Computed values

| Formula | Symmetry | System | Functional | Remark | Calculated smallest direct gap [eV] | experimental value |
|---|---|---|---|---|---|---|
| PbCdSe2 | C2/m, monoclinic | with the lattice vectors of PbHgSe2 | DFT-HSE06 | - | 1.701 | - |
| alpha-germanium selenide | - | +1.5% biaxial strain parallel to (001) | r²SCAN+rVV10 | - | 1.037 | unstrained GeSe (Pnma): smallest direct gap = 1.15 eV (single crystal, room-temperature absorption) |
| BeHgZnS3 | Imm2, orthorhombic | - | DFT-r2SCAN | - | 1.713 | - |
| K2CdSiTe4 | I-42m | - | r²SCAN+D3(BJ)-ATM+SOC | - | 1.457 | - |
| GaBP2 | P3m1, trigonal | +1.6% biaxial strain parallel to (11-20) | SCAN | - | 0.775 | - |
| MgCd4Zn2Te7 | Imm2 | +2% uniaxial strain along [100] | DFT-HSE06 | - | 1.758 | - |
| CdB2O4 (cadmium metaborate) | I4/m, tetragonal | uniaxial [001] strain of -3.6% | DD-RSH-CAM | - | 7.038 | - |
| Ag3AsO4 (silver(I) arsenate) | R3c, rhombohedral | - | DFT-HSE06 | doubtful | 1.423 | Ag3AsO4 (P-43n): band gap = 1.55 eV (powder, diffuse reflectance) |
| In2Al5P4As3 | R3m, rhombohedral | - | DFT-HSE06 | - | 1.937 | - |
| coronene (C24H12) | - | under 2 GPa | HISS | - | 3.152 | C24H12 (P21/c): optical gap = 2.8 eV (film, 100 nm, electron energy-loss spectroscopy) |
| Kr (krypton) | Fm-3m, cubic | - | HSE06+D3 | - | 8.642 | Kr (solid, Fm-3m): band gap = 11.6 eV (single crystal) |
| Sn3Br2I4 | P-3m1, trigonal | - | r²SCAN0 | - | 3.121 | - |